Computed values

When Mn4GeS8 (space group F-43m) is calculated with PET-OMat-S (machine-learned potential), the K0 is 107 GPa.
We ran PBE on CsTlBr2 (space group P-3m1) and found that its K0 is 13 GPa.
We ran MEAM (force field) on Ni3Pd (space group Pmmn) and found that its K0 is 187 GPa.
We ran PBEsol on Cu3Au-type Ni3Pt and found that its K0 is 238 GPa.
When Cu2ScAlO4 (space group P-3m1) is calculated with PBE, the K0 is 146 GPa.
We ran rVV10 on ordered W0.25Mo0.75S2 (space group P-6m2) and found that its K0 is 58 GPa.
When Ga2Al4NAs5 (space group P3m1) is calculated with GFN1-xTB (tight binding), the K0 is 68 GPa.
We ran PET-OMat-S (machine-learned potential) on LiErTa (space group P63/mmc) and found that its K0 is 66 GPa.
We ran PBEsol on V4CN3 (space group Pm-3m) (at 7.5 GPa) and found that its K0 is 374 GPa.
When Mn2AlGa2 (space group Cmmm) is calculated with MACE-MPA-0 (machine-learned potential), the K0 is 101 GPa.
When BaF2 (space group P-62m) is calculated with PET-OMAD-S (machine-learned potential), the K0 is 65 GPa. Experimentally, BaF2 (fluorite, Fm-3m) has a bulk modulus of 56.9 GPa (ultrasonics).
We ran PBE on In4P2AsSb (space group P-42m) and found that its K0 is 49 GPa.
When FePd (space group P63/mmc) is calculated with EAM (force field), the K0 is 160 GPa.
When ZrSiC2 (space group P63mc) is calculated with PET-MAD-S 1.6 (machine-learned potential), the K0 is 157 GPa.
We ran PBEsol on MgCdZnO3 (space group P3m1) and found that its K0 is 119 GPa.
We ran PBE on LaZn (space group Pm-3m) and found that its K0 is 47 GPa.
When TiSiC2 (space group P3m1) is calculated with MACE-MPA-0 (machine-learned potential), the K0 is 171 GPa.
We ran EAM (force field) on Ru (space group Fm-3m) and found that its K0 is 326 GPa. When Ru (P63/mmc) is measured, the bulk modulus is 321 GPa.
We ran Stillinger-Weber (force field) on Cd6S5Se (space group P3m1) and found that its K0 is 60 GPa.
We ran PET-OMat-S (machine-learned potential) on In3Ga (space group Cmmm) and found that its K0 is 41 GPa.
We ran GFN1-xTB (tight binding) on In6P5As (space group C222) and found that its K0 is 65 GPa.
When SrMgFeH6 (space group F-43m) is calculated with PBEsol, the K0 is 64 GPa.
We ran MACE-MPA-0 (machine-learned potential) on Nb3CP2 (space group P-3m1) and found that its K0 is 180 GPa.
When Al4TeSe2S (space group P3m1) is calculated with PBE+D4, the K0 is 33 GPa.